First-principles data

Compound  Symmetry  System  Functional  Result  measured
HgTe  F-43m  +1.6% uniaxial strain along [001]  GGA-PBEsol  ρ_calc 7.851 g/cm^3; mean distance to the closest neighbouring atom 2.825 Å; shortest Hg–neighbor distance in the first coordination shell 2.825 Å; maximum first-shell Hg–neighbour separation r_max 2.825 Å; mean ε_trans -0.658 %  unstrained HgTe (F-43m): density 8.17 g/cm³
ZrFe6Ge6  P6/mmm, #191  -  GGA-PBE  average DOS within approximately ±0.4 eV of the Fermi level 0.856 states/eV per atom; spin polarisation of the electronic states near the Fermi level -20.35 %; largest local magnetic moment (spin contribution) 1.941 μ_B  ordered moment 1.96 μB (for Fe, 2 K, powder neutron diffraction)
hcp metallic lithium  P63/mmc, #194  [11-20]–[1-100] shear strain: +5.4%  PET-OMat-S (machine-learned potential)  lowest optical phonon frequency at Γ (imaginary shown as negative) 114.5 cm-1  -
barium hafnium sulfide (BaHfS3)  P3m1, #156  -  WC  hole conductivity effective mass (directional harmonic mean) 0.856 m0  -
SrNiMnAs2  I-4m2  -  GGA-PBEsol  ΔE_f -0.61 eV per atom  -
MgW  Cmmm, #65  -0.75% biaxial strain parallel to (001)  GGA-PBEsol  lowest optical phonon frequency at Γ (imaginary shown as negative) 111.1 cm-1  -
Mn2SeO6  P42/mnm, #136  -  PBE+U  largest local magnetic moment (spin contribution) 3.920 μ_B  -
scandium tantalate (ScTaO4)  Pc, #7  (010) in-plane biaxial strain of +2%, no out-of-plane cell relaxation  SevenNet-0 (machine-learned potential)  strain energy per atom 6.337 meV per atom; direction-averaged in-plane stress σ_ip (positive for tension) 4.036 GPa  -